DFT results

Experimentally, LiTaO3 (R3c) has a band gap of 4.7 eV. ferroelectric LiTaO3 was studied in HSE06, where its calculated bandgap energy equals 4.89 eV.
trigonal InGa3PSb3 [P3m1] (uniaxial strain ε = -1% along [0001]) was studied in r²SCAN, where its ⟨ε⊥⟩ equals 0.195 %.
tetragonal CeNI [P4/nmm] was studied in HSE06+D3(BJ), where its bulk elastic modulus equals 48 GPa.
When unstrained Ga2Se2Te (I41md) is measured, the volume is 28.26 Å³/atom (diffraction). Within LDA, rhombohedral Ga2Se2Te [R-3m] (-0.5% (0001) biaxial strain) is found to have a volume per atom of 22.3 A^3/atom.
Within PET-OMAD-S (machine-learned potential), orthorhombic BeHgZnS3 [Imm2] (-1.5% (100) biaxial strain) is found to have a total energy per atom referenced to zero strain of 3.746 meV atom⁻¹ and a mean in-plane stress (negative in compression) of -2.084 GPa.
Within PET-OMat-S (machine-learned potential), rhombohedral InAl3PSb3 [R3m] is found to have a bulk elastic modulus of 51 GPa.
Within PBEsol, K2TaSCl5 [I4mm] is found to have a ΔHf of -1.62 eV/atom.
Within PBEsol, tetragonal Ti3Fe2Zn [P4/mmm] is found to have an electronic density of states near the Fermi level (within about 0.4 eV) of 0.645 states/eV per atom.
monoclinic AuTlI2Br2 [C2/c] was studied in r2SCAN+rVV10, where its mean nearest-neighbour distance of Br equals 2.486 Å and its mean nearest-neighbour distance of I equals 2.622 Å.
Within r2SCAN+D3(BJ)-ATM, monoclinic ScNbO4 [C2/m] ((001) plane strained biaxially by +2.4%, remaining dimensions unchanged) is found to have a total energy per atom referenced to zero strain of 19.28 meV atom⁻¹ and a mean in-plane stress (negative in compression) of 8.825 GPa.
Within HSE06, rhombohedral RaNiBr6 [R-3m] (in the RaPdBr6 lattice) (remark: doubtful) is found to have a calculated lowest direct bandgap of 0.838 eV.
Within PBEsol, tetragonal Rh3NiAl2 [P4/mmm] is found to have a net magnetization of 0.27 Bohr magnetons per atom.